Relaxed structures from a DFT study of In on Al's site in LaAlO3 (R-3c)

They can include metastable forms and reference structures, such as a clean host or a free molecule. Learned potentials proposed many of the starting structures, and made any amorphous part.

A periodic cell (Al15InLa16O48), relaxed in r2SCAN:
80
Lattice="-5.3688 3.0997 8.7405 -5.3688 -3.0997 -8.7405 0 -6.1993 8.7405" pbc="T T T"
La -5.37 -3.1 -5.438
Al -2.686 -1.551 -4.369
O -5.243 -4.641 -3.283
O -6.765 -2.426 -3.277
O -4.086 -2.213 -3.266
Al -5.369 -3.1 -2.19
La -5.36 -6.132 -1.098
O -6.655 -3.984 -1.108
O -3.972 -3.775 -1.099
La -7.998 -1.593 -1.095
O -5.492 -1.557 -1.091
La -2.748 -1.574 -1.097
Al -2.686 -4.649 0.001
Al -5.369 0.001 0.001
In 0 0 0.001
O -6.77 -5.59 1.045
O -2.5 -3.058 1.037
O -7.839 -3.152 1.14
La -5.368 -3.101 1.112
O -4.177 -0.923 1.145
O -6.821 -0.635 1.056
O -5.041 -7.623 1.165
O -4.077 -5.205 1.157
O -9.453 -1.107 1.176
O -1.596 -0.545 1.192
Al -5.359 -6.163 2.211
Al -8.029 -1.577 2.212
Al -2.721 -1.559 2.212
O -6.653 -7.16 3.219
O -1.226 -2.187 3.233
O -8.243 0.025 3.241
La -8.067 -4.658 3.286
La -2.671 -4.656 3.284
O -5.599 -4.646 3.289
O -3.929 -2.532 3.273
O -6.595 -2.142 3.283
La -5.369 0.015 3.285
O -3.962 -6.778 3.365
O -9.26 -2.495 3.355
O -2.902 -0.049 3.374
Al -5.37 -3.1 4.372
Al -0.001 -3.1 4.371
Al -2.685 1.549 4.371
O -7.838 -6.152 5.368
O -1.48 -3.704 5.387
O -6.776 0.579 5.376
La -5.371 -6.213 5.458
O -2.498 -6.225 5.5
O -4.142 -4.059 5.457
O -9.514 -4.013 5.51
O -6.811 -3.668 5.469
O -5.14 -1.553 5.452
La -8.068 -1.543 5.457
La -2.674 -1.541 5.458
O -4.087 0.961 5.522
Al -8.018 -4.642 6.53
Al -2.711 -4.623 6.531
Al -5.38 -0.036 6.531
O -9.142 -5.655 7.551
O -6.562 -5.277 7.598
O -1.287 -5.093 7.567
La -5.369 -3.099 7.63
O -2.899 -3.048 7.604
O -6.661 -0.995 7.586
O -5.699 1.424 7.577
O -3.916 -5.567 7.686
O -8.238 -3.141 7.706
O -3.971 -0.611 7.699
Al -2.685 -1.55 8.741
La -7.99 -4.627 9.837
O -5.248 -4.641 9.833
La -2.744 -4.609 9.839
O -6.766 -2.426 9.838
O -4.085 -2.217 9.85
La -5.378 -0.066 9.841
Al -5.371 -3.1 10.932
O -6.655 -3.986 12.008
O -3.974 -3.774 12.02
O -5.498 -1.559 12.025
La -5.37 -3.1 14.184

A periodic cell (Al15InLa16O48, charge +2), relaxed in r2SCAN with forces of up to 0.11 eV/Å left:
80
Lattice="-5.3688 3.0997 8.7405 -5.3688 -3.0997 -8.7405 0 -6.1993 8.7405" pbc="T T T"
La -5.304 -3.073 -5.421
O -5.254 -4.644 -3.281
O -6.763 -2.439 -3.334
O -4.086 -2.246 -3.301
Al -5.398 -3.109 -2.224
La -2.968 -1.557 -1.187
La -5.364 -6.068 -1.118
O -6.703 -3.936 -1.139
O -4.017 -3.798 -1.101
La -7.928 -1.597 -1.114
O -5.492 -1.541 -1.136
O -6.74 -5.573 0.997
O -1.526 -0.798 0.964
O -4.066 -5.263 1.139
O -7.873 -3.152 1.135
La -5.369 -3.124 1.115
O -2.575 -3.149 1.116
O -4.147 -0.928 1.102
O -6.779 -0.657 1.077
O -5.039 -7.644 1.245
O -9.413 -1.011 1.177
Al -5.346 -6.149 2.206
Al -8.007 -1.566 2.207
Al -2.745 -1.647 2.188
O -6.636 -7.11 3.199
O -1.242 -2.188 3.246
La -5.345 -0.007 3.239
O -2.765 -0.005 3.168
La -2.687 -4.65 3.276
La -8.023 -4.648 3.285
O -5.554 -4.63 3.267
O -9.285 -2.45 3.327
O -3.951 -2.465 3.29
O -6.605 -2.178 3.285
O -8.119 0.015 3.325
O -3.937 -6.789 3.37
Al -8.016 -7.731 4.332
Al -10.722 -3.087 4.379
Al -5.362 -3.098 4.364
O -7.789 -6.138 5.316
La -5.371 -6.172 5.415
O -4.109 -4.034 5.418
O -1.427 -3.733 5.406
O -5.154 -1.568 5.428
La -2.643 -1.566 5.406
O -2.518 -6.204 5.517
O -9.455 -3.962 5.468
O -6.766 -3.688 5.484
La -8.065 -1.563 5.456
O -4.089 0.94 5.536
O -6.708 0.748 5.582
Al -8.009 -4.641 6.503
Al -2.708 -4.603 6.522
Al -5.364 -0.148 6.473
O -9.197 -5.769 7.32
O -2.916 -2.975 7.543
O -6.63 -5.3 7.637
O -1.332 -5.079 7.65
La -5.388 -3.127 7.633
O -6.669 -0.965 7.564
O -3.976 -5.487 7.672
O -8.243 -3.167 7.71
O -4.071 -0.482 7.751
O -6.267 1.482 8.545
Al -5.386 -6.185 8.744
In -10.586 -6.037 8.694
Al -8.045 -1.547 8.747
Al -2.692 -1.529 8.725
La -2.734 -4.561 9.805
O -6.727 -2.439 9.83
O -4.035 -2.284 9.84
O -5.248 -4.664 9.854
La -7.944 -4.595 9.894
La -5.305 -0.148 9.975
Al -5.345 -3.125 10.927
O -6.639 -3.982 12.017
O -3.968 -3.796 12.023
O -5.458 -1.579 12.038
Al -8.021 -4.625 13.138
La -5.36 -3.051 14.072

A periodic cell (Al39InLa40O120), relaxed in r2SCAN:
200
Lattice="-2.6844 -4.6495 13.1107 8.0532 7.7492 8.7405 -13.4219 1.5498 4.3702" pbc="T T T"
In 0 0 0
La -5.38 0.002 3.286
O -2.903 -0.027 3.346
La -0.001 -0.003 3.321
O -1.267 2.166 3.272
O 1.428 2.519 3.34
Al -2.693 1.55 4.377
Al -8.04 1.556 4.371
La -2.683 -1.549 5.466
O -6.794 0.638 5.475
O -1.423 0.641 5.471
O -9.474 0.92 5.453
O 1.259 0.91 5.467
O -4.12 0.957 5.483
O -7.889 3.102 5.474
La -5.369 3.107 5.468
O -2.516 3.11 5.452
La 0 3.096 5.468
O 2.864 3.086 5.491
Al -5.364 0.009 6.557
Al -0.002 -0.001 6.565
Al -2.684 4.649 6.555
Al 2.677 4.64 6.553
O -3.924 -0.616 7.62
O -10.907 1.56 7.648
La -2.685 1.557 7.643
O -9.318 3.743 7.644
O -3.952 3.727 7.631
O 1.412 3.738 7.643
La 5.31 6.177 7.636
O -6.613 -0.923 7.655
O -1.257 -0.913 7.653
O -9.283 -0.61 7.657
O -0.159 1.548 7.654
La -8.047 1.559 7.655
O -5.543 1.551 7.662
O -6.635 4.024 7.661
O -1.27 4.007 7.653
O 4.095 4.016 7.662
Al -8.053 -1.55 8.741
Al -2.69 -1.541 8.733
Al -10.739 3.106 8.749
Al -5.365 3.102 8.74
Al -0.001 3.099 8.74
O -1.438 -2.46 9.837
O -4.156 -2.144 9.77
O -13.267 0.003 9.833
La -10.74 -0.001 9.839
O -7.879 -0.004 9.845
La -5.375 0.015 9.827
O -2.526 0.005 9.836
La -0.002 0.012 9.833
O -9.473 2.178 9.827
O -4.099 2.189 9.824
O 1.267 2.192 9.829
O -6.789 2.475 9.848
O -1.416 2.463 9.836
La -8.06 4.641 9.835
O -5.171 4.643 9.82
La -2.673 4.645 9.83
O 0.156 4.649 9.829
La 2.674 4.637 9.836
O -1.43 6.833 9.845
O 1.236 7.116 9.814
O 3.879 6.808 9.862
O 6.464 7.166 9.925
Al -5.403 -3.067 10.894
Al -8.059 1.551 10.932
Al -2.683 1.563 10.921
Al 2.684 1.55 10.926
Al -5.378 6.157 10.895
Al 0.008 6.195 10.919
Al 5.326 6.185 10.956
O -3.992 -3.566 11.932
O -5.656 7.621 11.942
O -10.907 -1.562 12.032
La -8.07 -1.548 12.012
O -5.59 -1.503 11.986
La -2.677 -1.483 12.006
O -0.172 -1.547 12.032
O -9.322 0.621 12.013
O 1.418 0.631 12.002
O -3.954 0.651 12.014
O -11.998 0.913 12.013
O -6.644 0.945 12.039
O -1.266 0.917 12.019
La -10.744 3.099 12.021
O -8.256 3.084 12.032
La -5.365 3.089 12.016
O -2.842 3.105 12.01
La 0.004 3.098 12.021
O 2.516 3.09 12.028
O -6.645 5.209 11.98
O 4.113 5.245 12.021
O -1.254 5.287 12.017
O -3.94 5.564 12.032
O 1.431 5.557 12.006
La -2.63 7.709 12.007
O -0.144 7.747 12.019
Al -10.741 0.004 13.111
Al -5.383 0.009 13.108
Al 0.006 0.013 13.114
Al -8.059 4.637 13.108
Al -2.67 4.641 13.114
Al 2.687 4.646 13.111
O -7.909 -3.097 14.203
La -5.423 -3.06 14.214
O -9.484 -0.907 14.215
O -4.113 -0.915 14.19
O -12.166 -0.596 14.2
O -6.799 -0.637 14.205
O -1.408 -0.559 14.241
O -5.211 1.545 14.211
O -10.57 1.56 14.194
La -8.057 1.552 14.2
La -2.688 1.561 14.205
O 0.203 1.565 14.19
La 2.691 1.551 14.201
O -6.787 3.732 14.203
O -1.409 3.705 14.182
O 3.944 3.737 14.209
O -9.471 4.019 14.22
O -4.099 3.998 14.207
O 1.269 4.029 14.209
La -5.375 6.133 14.215
O -7.882 6.197 14.19
O -2.464 6.153 14.236
La 0.017 6.198 14.209
O 2.854 6.212 14.19
O -2.397 -2.971 14.28
O -4.062 8.216 14.29
Al -13.38 -1.535 15.266
Al -8.061 -1.545 15.302
Al -2.675 -1.507 15.327
Al -5.37 3.087 15.301
Al 0.006 3.099 15.29
Al -2.65 7.717 15.328
O -14.517 -2.516 16.297
O -9.289 -2.466 16.408
O -11.933 -2.159 16.36
O -6.624 -2.183 16.377
La -10.727 0.012 16.386
O -8.209 0.001 16.393
La -5.38 0.004 16.391
O -2.882 0.007 16.401
La 0.007 0.009 16.387
O -6.637 2.187 16.386
O -1.265 2.176 16.373
O -9.32 2.457 16.392
O -3.954 2.461 16.398
O 1.42 2.472 16.395
La -8.052 4.637 16.39
O -5.528 4.644 16.385
La -2.678 4.636 16.394
O 5.214 4.646 16.389
O -0.174 4.654 16.376
La 2.687 4.651 16.384
O -6.615 7.11 16.385
O -3.897 6.794 16.452
Al -2.688 1.547 17.482
Al 2.686 1.544 17.473
Al -8.052 1.551 17.482
Al -5.363 6.191 17.488
La -13.363 -1.526 18.586
O -12.148 0.634 18.56
O -6.783 0.642 18.569
O -1.418 0.627 18.561
O -9.465 0.912 18.579
O -4.101 0.922 18.591
O 1.265 0.908 18.577
O -7.894 3.102 18.568
La -5.369 3.092 18.578
O -2.51 3.099 18.559
La -0.006 3.092 18.567
O 2.854 3.089 18.574
O -4.13 5.265 18.602
O 1.229 5.26 18.564
O -6.796 5.563 18.568
O -1.441 5.573 18.566
Al -10.73 0.01 19.668
Al -2.689 4.641 19.665
Al -8.052 4.65 19.657
O -0.164 1.548 20.748
O -10.916 1.563 20.732
O -3.934 3.693 20.738
O -1.259 4.012 20.747
O -5.537 1.54 20.77
La -2.685 1.543 20.754
La -8.051 1.552 20.756
O -9.311 3.739 20.755
O 1.421 3.73 20.769
O -6.631 4.009 20.751
La -5.372 6.2 20.754
Al -5.36 3.1 21.845
Al -0.014 3.094 21.851
O -9.481 2.13 22.882
O -6.786 2.484 22.95
La -2.675 4.649 22.935
La -8.052 4.653 22.901
O -5.151 4.676 22.875

A periodic cell (Al15InLa16O48), relaxed in HSE06:
80
Lattice="-5.3688 3.0997 8.7405 -5.3688 -3.0997 -8.7405 0 -6.1993 8.7405" pbc="T T T"
La -5.371 -3.099 -5.442
Al -2.685 -1.55 -4.369
O -5.215 -4.637 -3.286
O -6.778 -2.447 -3.277
O -4.096 -2.189 -3.261
Al -5.369 -3.1 -2.189
La -5.358 -6.129 -1.098
O -6.646 -4.006 -1.113
O -3.962 -3.756 -1.098
La -7.998 -1.595 -1.094
O -5.517 -1.561 -1.088
La -2.753 -1.575 -1.094
Al -2.686 -4.65 0.001
Al -5.37 0 0.001
In -0.001 -0.001 0.001
O -6.779 -5.606 1.045
O -2.479 -3.057 1.034
O -7.817 -3.146 1.132
La -5.367 -3.099 1.118
O -4.184 -0.938 1.143
O -6.832 -0.611 1.06
O -5.021 -7.625 1.155
O -4.087 -5.185 1.159
O -9.465 -1.118 1.172
O -1.598 -0.523 1.193
Al -5.358 -6.168 2.208
Al -8.033 -1.576 2.21
Al -2.717 -1.555 2.209
O -6.642 -7.182 3.22
O -1.216 -2.167 3.236
O -8.268 0.021 3.248
La -8.062 -4.658 3.286
O -5.616 -4.652 3.292
La -2.673 -4.653 3.29
O -9.253 -2.519 3.349
O -3.921 -2.546 3.268
O -6.589 -2.127 3.283
La -5.373 0.012 3.286
O -3.951 -6.762 3.363
O -2.925 -0.05 3.377
Al -5.37 -3.1 4.371
Al -0.001 -3.1 4.371
Al -2.686 1.55 4.372
O -7.813 -6.15 5.365
O -1.486 -3.683 5.393
O -6.789 0.561 5.38
La -5.365 -6.212 5.457
O -2.47 -6.221 5.495
O -4.15 -4.072 5.46
O -9.524 -4.034 5.507
O -6.818 -3.654 5.474
La -8.068 -1.547 5.453
O -5.124 -1.548 5.451
La -2.677 -1.543 5.456
O -4.097 0.981 5.523
Al -8.022 -4.645 6.533
Al -2.707 -4.624 6.533
Al -5.382 -0.031 6.535
O -9.141 -5.676 7.549
O -6.556 -5.261 7.599
O -1.273 -5.082 7.569
La -5.372 -3.101 7.625
O -2.922 -3.053 7.61
O -6.653 -1.015 7.583
O -5.718 1.426 7.587
O -3.908 -5.589 7.683
O -8.26 -3.143 7.708
O -3.96 -0.594 7.697
Al -2.685 -1.55 8.741
La -7.987 -4.625 9.838
O -5.223 -4.639 9.83
La -2.742 -4.603 9.836
O -6.777 -2.443 9.841
La -5.381 -0.069 9.841
O -4.094 -2.193 9.855
Al -5.37 -3.1 10.932
O -6.643 -4.01 12.003
O -3.961 -3.753 12.018
O -5.524 -1.563 12.029
La -5.366 -3.103 14.183

A periodic cell (Al15InLa16O48, charge +1, net moment 1 μB), relaxed in HSE06:
80
Lattice="-5.3688 3.0997 8.7405 -5.3688 -3.0997 -8.7405 0 -6.1993 8.7405" pbc="T T T"
La -5.375 -3.096 -5.43
O -5.218 -4.627 -3.297
O -6.78 -2.438 -3.266
O -4.112 -2.16 -3.261
Al -5.368 -3.098 -2.191
La -5.372 -6.131 -1.084
O -6.643 -4.002 -1.111
O -3.954 -3.766 -1.112
La -7.957 -1.591 -1.104
O -5.506 -1.564 -1.068
La -2.824 -1.556 -1.055
Al -8.057 -4.639 0.002
O -2.491 -3.069 1.043
O -5.056 -7.621 1.132
O -6.784 -5.578 1.063
O -4.088 -5.198 1.146
O -7.837 -3.124 1.115
La -5.374 -3.116 1.123
O -6.845 -0.595 1.077
O -1.608 -0.569 1.136
O -9.484 -1.064 1.242
O -4.19 -0.93 1.153
Al -5.357 -6.17 2.202
Al -8.013 -1.595 2.222
Al -2.709 -1.563 2.207
O -6.631 -7.172 3.229
O -1.205 -2.169 3.228
La -5.338 0 3.25
O -3.942 -6.796 3.318
La -8.043 -4.669 3.278
O -5.579 -4.663 3.303
La -2.677 -4.645 3.283
O -3.908 -2.532 3.281
O -6.567 -2.164 3.261
O -2.876 -0.043 3.346
O -9.24 -2.523 3.356
O -8.163 -0.014 3.379
Al -2.719 -7.692 4.37
Al -10.733 -3.098 4.374
Al -5.363 -3.101 4.371
Al -2.682 1.546 4.366
O -7.833 -6.154 5.365
O -1.477 -3.682 5.389
O -5.149 -1.538 5.435
La -2.664 -1.545 5.449
O -6.799 0.618 5.434
La -5.38 -6.193 5.453
O -2.489 -6.205 5.482
O -9.512 -4.009 5.519
O -4.146 -4.05 5.467
O -6.811 -3.67 5.474
La -8.092 -1.605 5.489
O -4.098 0.947 5.491
Al -8.022 -4.655 6.536
Al -2.707 -4.613 6.531
Al -5.32 -0.084 6.552
O -5.787 1.466 7.411
O -9.143 -5.695 7.547
O -6.568 -5.28 7.6
O -1.286 -5.079 7.571
La -5.368 -3.119 7.639
O -2.915 -3.038 7.611
O -6.634 -1.012 7.589
O -3.926 -5.569 7.685
O -8.246 -3.152 7.714
O -3.962 -0.566 7.71
Al -8.048 -1.55 8.743
In -5.375 3.085 8.722
Al -5.383 -6.19 8.751
La -8.001 -4.607 9.836
O -5.228 -4.637 9.83
La -2.729 -4.597 9.833
O -6.776 -2.44 9.85
O -4.095 -2.191 9.853
La -5.376 -0.088 9.89
Al -5.367 -3.106 10.934
O -6.634 -4.017 12.019
O -3.955 -3.76 12.01
O -5.513 -1.556 12.024
La -5.349 -3.079 14.161

A periodic cell (Al15InLa16O48, charge +2), relaxed in HSE06:
80
Lattice="-5.3688 3.0997 8.7405 -5.3688 -3.0997 -8.7405 0 -6.1993 8.7405" pbc="T T T"
La -5.298 -3.073 -5.417
O -5.228 -4.641 -3.284
O -6.775 -2.458 -3.335
O -4.097 -2.223 -3.299
Al -5.399 -3.109 -2.226
La -2.971 -1.554 -1.195
La -5.362 -6.061 -1.118
O -6.701 -3.954 -1.15
O -4.011 -3.784 -1.1
La -7.923 -1.606 -1.118
O -5.497 -1.545 -1.135
O -6.746 -5.586 0.995
O -1.538 -0.775 0.976
O -4.074 -5.238 1.145
O -2.551 -3.155 1.13
O -7.852 -3.147 1.125
La -5.37 -3.129 1.12
O -4.162 -0.952 1.101
O -6.788 -0.633 1.084
O -5.004 -7.64 1.23
O -9.425 -1.019 1.175
Al -5.342 -6.156 2.201
Al -8.01 -1.566 2.204
Al -2.749 -1.646 2.192
O -6.626 -7.142 3.186
La -5.341 -0.014 3.234
O -2.807 -0.009 3.181
La -8.024 -4.643 3.283
O -5.576 -4.64 3.272
La -2.692 -4.648 3.277
O -9.281 -2.475 3.316
O -3.947 -2.488 3.286
O -6.599 -2.169 3.283
O -1.235 -2.167 3.254
O -8.143 0.009 3.333
O -3.925 -6.774 3.369
Al -8.017 -7.737 4.327
Al -10.721 -3.087 4.378
Al -5.363 -3.102 4.363
O -7.765 -6.136 5.303
La -5.364 -6.17 5.41
O -4.112 -4.048 5.416
O -1.431 -3.714 5.412
O -5.135 -1.566 5.421
La -2.644 -1.57 5.401
O -2.492 -6.201 5.514
O -9.459 -3.981 5.459
O -6.772 -3.67 5.492
La -8.066 -1.562 5.454
O -4.102 0.96 5.544
O -6.72 0.732 5.587
Al -8.012 -4.647 6.502
Al -2.703 -4.603 6.525
Al -5.362 -0.153 6.466
O -9.198 -5.798 7.303
O -2.936 -2.978 7.549
O -6.626 -5.287 7.639
La -5.387 -3.13 7.627
O -6.662 -0.976 7.565
O -3.97 -5.506 7.668
O -1.32 -5.06 7.661
O -8.265 -3.173 7.713
O -4.071 -0.466 7.751
O -6.305 1.535 8.618
Al -5.387 -6.186 8.743
In -10.573 -6.029 8.689
Al -8.045 -1.547 8.749
Al -2.693 -1.529 8.725
La -2.739 -4.558 9.8
O -6.729 -2.453 9.827
O -4.036 -2.268 9.849
O -5.225 -4.662 9.852
La -7.932 -4.591 9.899
La -5.306 -0.145 9.968
Al -5.342 -3.123 10.926
O -6.626 -4.006 12.013
O -3.959 -3.772 12.026
O -5.49 -1.578 12.035
Al -8.019 -4.624 13.138
La -5.359 -3.056 14.067

A periodic cell (Al15InLa16O48, charge +2), relaxed in DD-RSH-CAM:
80
Lattice="-5.3688 3.0997 8.7405 -5.3688 -3.0997 -8.7405 0 -6.1993 8.7405" pbc="T T T"
La -5.297 -3.076 -5.414
O -5.228 -4.641 -3.284
O -6.771 -2.456 -3.334
O -4.094 -2.226 -3.298
Al -5.398 -3.11 -2.226
O -6.701 -3.952 -1.151
La -2.966 -1.555 -1.198
La -5.362 -6.059 -1.119
O -4.011 -3.783 -1.1
La -7.925 -1.6 -1.124
O -5.499 -1.547 -1.135
O -0.964 -1.545 -0.075
Al -2.676 -4.643 0.01
O -6.743 -5.576 0.997
O -1.54 -0.764 1.016
O -4.069 -5.245 1.142
O -2.561 -3.151 1.132
O -7.859 -3.145 1.117
La -5.368 -3.128 1.118
O -4.158 -0.946 1.097
O -6.78 -0.638 1.086
O -5.012 -7.636 1.224
O -9.412 -1.008 1.171
Al -5.339 -6.16 2.197
Al -8.01 -1.566 2.2
Al -2.754 -1.644 2.198
O -6.626 -7.137 3.189
La -5.343 -0.016 3.228
O -2.811 -0.01 3.194
La -8.022 -4.645 3.283
O -5.564 -4.647 3.27
La -2.689 -4.646 3.274
O -9.288 -2.469 3.311
O -3.957 -2.482 3.284
O -6.608 -2.184 3.281
O -1.245 -2.179 3.262
O -8.138 0.009 3.334
O -3.924 -6.784 3.367
Al -8.015 -7.735 4.325
Al -10.72 -3.087 4.376
Al -5.362 -3.107 4.361
O -7.774 -6.143 5.31
La -5.366 -6.17 5.409
O -4.102 -4.042 5.415
O -1.419 -3.721 5.419
O -5.148 -1.574 5.417
La -2.641 -1.574 5.401
O -2.496 -6.202 5.511
O -9.449 -3.974 5.451
O -6.764 -3.686 5.489
La -8.063 -1.566 5.454
O -4.102 0.953 5.542
O -6.714 0.732 5.585
Al -8.012 -4.649 6.502
Al -2.698 -4.604 6.526
Al -5.362 -0.164 6.457
O -9.204 -5.781 7.309
O -6.63 -5.294 7.64
La -5.388 -3.132 7.626
O -2.93 -2.981 7.555
O -6.662 -0.967 7.569
O -3.976 -5.506 7.662
O -1.328 -5.071 7.663
O -8.257 -3.167 7.706
O -4.074 -0.472 7.741
Al -5.387 -6.187 8.742
In -10.578 -6.031 8.692
Al -2.69 -1.53 8.724
O -5.229 -4.659 9.847
La -2.742 -4.554 9.8
O -6.725 -2.447 9.825
O -4.036 -2.267 9.845
La -7.93 -4.589 9.899
La -5.3 -0.143 9.966
Al -5.342 -3.123 10.923
O -6.627 -4.003 12.011
O -3.961 -3.775 12.023
O -5.484 -1.579 12.031
Al -8.018 -4.625 13.136
La -5.352 -3.052 14.059

A periodic cell (Al15InLa16O48), relaxed in DD-RSH-CAM with forces of up to 0.11 eV/Å left:
80
Lattice="-5.3688 3.0997 8.7405 -5.3688 -3.0997 -8.7405 0 -6.1993 8.7405" pbc="T T T"
La -5.371 -3.096 -5.438
Al -2.685 -1.55 -4.369
O -5.221 -4.637 -3.285
O -6.774 -2.443 -3.276
O -4.093 -2.196 -3.261
Al -5.369 -3.1 -2.189
La -5.358 -6.128 -1.099
O -6.647 -4.001 -1.113
O -3.963 -3.759 -1.099
La -7.996 -1.594 -1.096
O -5.511 -1.561 -1.089
La -2.751 -1.574 -1.095
Al -2.685 -4.65 0.001
Al -5.37 0 0.001
In -0.001 0 0.001
O -6.778 -5.601 1.046
O -2.487 -3.058 1.037
O -7.825 -3.147 1.131
La -5.368 -3.101 1.119
O -4.182 -0.934 1.141
O -6.827 -0.616 1.06
O -5.033 -7.626 1.157
O -4.084 -5.19 1.156
O -9.46 -1.11 1.173
O -1.593 -0.534 1.193
Al -5.356 -6.17 2.206
Al -8.035 -1.577 2.208
Al -2.716 -1.552 2.209
O -6.645 -7.174 3.223
O -1.22 -2.171 3.239
O -8.26 0.019 3.25
La -8.059 -4.656 3.287
O -5.605 -4.653 3.29
La -2.673 -4.651 3.29
O -9.258 -2.513 3.349
O -3.925 -2.536 3.268
O -6.594 -2.134 3.282
La -5.372 0.012 3.287
O -3.952 -6.767 3.363
O -2.919 -0.047 3.376
Al -5.37 -3.1 4.371
Al -0.001 -3.1 4.371
Al -2.685 1.55 4.372
O -7.82 -6.152 5.367
O -1.482 -3.687 5.393
O -6.789 0.566 5.381
La -5.366 -6.211 5.456
O -2.478 -6.22 5.493
O -4.145 -4.065 5.461
O -9.52 -4.029 5.504
O -6.814 -3.664 5.474
La -8.067 -1.551 5.453
O -5.135 -1.548 5.452
La -2.681 -1.543 5.456
O -4.095 0.974 5.519
Al -8.023 -4.647 6.534
Al -2.705 -4.624 6.534
Al -5.383 -0.03 6.536
O -9.146 -5.666 7.55
O -6.558 -5.265 7.602
O -1.278 -5.091 7.568
La -5.372 -3.098 7.624
O -2.915 -3.053 7.611
O -6.656 -1.008 7.586
O -5.706 1.426 7.584
O -3.913 -5.583 7.682
O -8.253 -3.141 7.706
O -3.962 -0.599 7.696
Al -2.685 -1.55 8.741
La -7.989 -4.623 9.839
O -5.228 -4.639 9.831
La -2.743 -4.608 9.838
O -6.775 -2.44 9.841
La -5.381 -0.072 9.841
O -4.092 -2.199 9.855
Al -5.37 -3.1 10.932
O -6.645 -4.005 12.003
O -3.963 -3.757 12.017
O -5.518 -1.563 12.027
La -5.368 -3.104 14.179

A periodic cell (Al15InLa16O48, charge +1, net moment 1 μB), relaxed in DD-RSH-CAM:
80
Lattice="-5.3688 3.0997 8.7405 -5.3688 -3.0997 -8.7405 0 -6.1993 8.7405" pbc="T T T"
La -5.371 -3.093 -5.43
Al -5.367 -6.197 -4.367
O -5.224 -4.626 -3.296
O -6.778 -2.437 -3.264
O -4.111 -2.159 -3.261
Al -5.367 -3.097 -2.19
La -5.374 -6.131 -1.082
O -6.643 -3.997 -1.109
O -3.951 -3.764 -1.114
La -7.953 -1.585 -1.101
O -5.503 -1.563 -1.068
La -2.824 -1.549 -1.043
Al -8.055 -4.639 0.003
O -2.499 -3.071 1.048
O -5.071 -7.624 1.133
O -6.784 -5.574 1.066
O -4.086 -5.206 1.14
O -7.843 -3.125 1.115
La -5.378 -3.123 1.126
O -6.837 -0.598 1.081
O -1.603 -0.58 1.139
O -9.475 -1.06 1.237
O -4.188 -0.926 1.15
Al -5.357 -6.172 2.199
Al -8.016 -1.591 2.224
Al -2.705 -1.56 2.209
O -6.633 -7.165 3.233
O -1.208 -2.174 3.232
La -5.331 -0.002 3.234
O -3.946 -6.798 3.313
La -8.039 -4.667 3.276
O -5.568 -4.664 3.301
La -2.677 -4.639 3.28
O -3.912 -2.519 3.282
O -6.571 -2.171 3.261
O -2.868 -0.041 3.346
O -9.247 -2.516 3.355
O -8.151 -0.014 3.393
Al -2.733 -7.684 4.357
Al -5.364 -3.098 4.371
Al -2.682 1.545 4.368
O -7.841 -6.156 5.368
O -1.472 -3.689 5.389
O -5.162 -1.531 5.437
O -6.8 0.624 5.431
La -5.384 -6.191 5.451
O -2.494 -6.209 5.476
O -9.506 -4.002 5.515
O -4.141 -4.042 5.467
O -6.806 -3.681 5.475
La -8.104 -1.625 5.49
La -2.664 -1.548 5.45
O -4.094 0.94 5.49
Al -8.022 -4.658 6.538
Al -2.705 -4.614 6.53
Al -5.307 -0.086 6.567
O -5.786 1.462 7.398
O -9.149 -5.681 7.547
O -6.571 -5.284 7.603
O -1.294 -5.087 7.57
La -5.365 -3.118 7.641
O -2.908 -3.038 7.613
O -6.634 -1.007 7.593
O -3.933 -5.565 7.681
O -8.238 -3.149 7.71
O -3.957 -0.572 7.71
Al -5.384 -6.188 8.749
Al -8.047 -1.55 8.743
In -5.376 3.078 8.718
La -8.006 -4.609 9.834
O -5.232 -4.636 9.829
La -2.728 -4.6 9.834
O -6.777 -2.441 9.851
O -4.094 -2.194 9.853
La -5.374 -0.091 9.894
Al -5.369 -3.107 10.933
O -6.637 -4.013 12.019
O -3.959 -3.763 12.01
O -5.507 -1.556 12.023
La -5.344 -3.076 14.159
